First-principles data

KI (space group P63/mmc), at 1 GPa; PBE+D3(BJ); atomic volume 40.3 A^3/atom; vs experiment: KI (Fm-3m) at ambient pressure: volume = 43.78 Å³/atom (diffraction)
LaSnAlTiO6 (space group #216); DFT-r2SCAN; crystal density 6.238 g/cm3; average nearest-neighbor distance 2.068 Å; unit-cell edge length a 7.698 Å; average nearest-neighbor distance at the 12-coordinate Sn site 2.722 Å